Q: What does DFT-LDA give for Co2B (I4/mcm) (external pressure of 8 GPa)?
A: The density of states within about 0.2 eV of the Fermi level is 1.085 states/eV per atom, the spin polarisation near the Fermi level is -44.46 % and the largest spin moment on one atom is 0.680 μB.
In the lab, Co2B (tetragonal I4/mcm) at ambient pressure shows an ordered moment of 0.76 μB (for Co, magnetization).

Q: What does DFT (PBEsol) give for V3SnC2 (P63/mmc)?
A: The lowest optical phonon at the zone centre (negative if imaginary) is 54.97 cm⁻¹, the resistivity from phonons at 300 K (in the basal plane) is 26.27 μΩ cm, the resistivity from phonons at 300 K (along c) is 78.14 μΩ cm, the electron-phonon coupling constant λ is 0.668 and the electrons' mean free path at 300 K is 2.838 nm.

Q: What does r2SCAN meta-GGA give for BaBSe3 (P1) (same cell size and shape as BaBS3)?
A: The calculated smallest direct gap is 1.474 eV.

Q: What does HSE06 hybrid DFT give for AuIrSe2 (R-3m)?
A: The formation energy is -0.4 eV per atom.